DFT-HSE06 predicts that BaAl2O(BO3)2 (space group R32) has a calculated minimum vertical gap between the valence and conduction bands of 6.42 eV and a calculated E_g^SOC of 6.39 eV. In experiments on it, the optical gap is 6.19 eV.
r²SCAN+rVV10 predicts that U2SnS6 (space group C2/m) has an atomic volume of 29 Å³ per atom.
r²SCAN+rVV10 predicts that Na2UZr2Se6 (space group C2/m) has a U 6d PDOS at E_F (states/eV/U atom) of 0.49, a U 5f PDOS at E_F (states/eV/U atom) of 0.42, a Zr 4d PDOS at E_F (states/eV/Zr atom) of 1.01 and a Se 4p PDOS at E_F (states/eV/Se atom) of 0.086.
r²SCAN+U+rVV10 gives Rb2KVI6 (space group R-3) an effective density of states at the valence band edge at 300 K of 6.5e+19 per cm³, a valence-band separation E_v1 − E_v2 within the VBM spin channel of 0.02 eV and a separation of the valence-band edges of the two spin channels of 0.04 eV.
DFT-r2SCAN gives SrBi2IrO6 (space group P21/c) an average on-site plus induced spin moment μ_s per Ir of 1 μB.
DFT-r2SCAN predicts that Ti2CrCo (space group Fm-3m) has a wavelength of the dip in R(λ) of 420 nm and a reflectance at the dip of 47 %.
DFT-r2SCAN gives La2NiRh4P3 (space group P-4m2) a Curie point of 159 K, a mean-field estimate of the ordering temperature of 268 K, a Curie–Weiss temperature of 268 K and a width of the magnon spectrum of 383 meV.
DFT-r2SCAN predicts that TiNb2Ir5 (space group Pbam) has a plasma frequency ω_p of 3.38 eV, a square root of the mean-square Fermi velocity of 3.53 ×10⁵ m/s, a ρλ of 16.7 ×10⁻¹⁶ Ω m², a lowest free-carrier plasma energy of 2.76 eV, a largest principal value of ω_p of 4.03 eV and a resistivity scaling figure of merit ρλ for the best axis of 12.4 ×10⁻¹⁶ Ω m².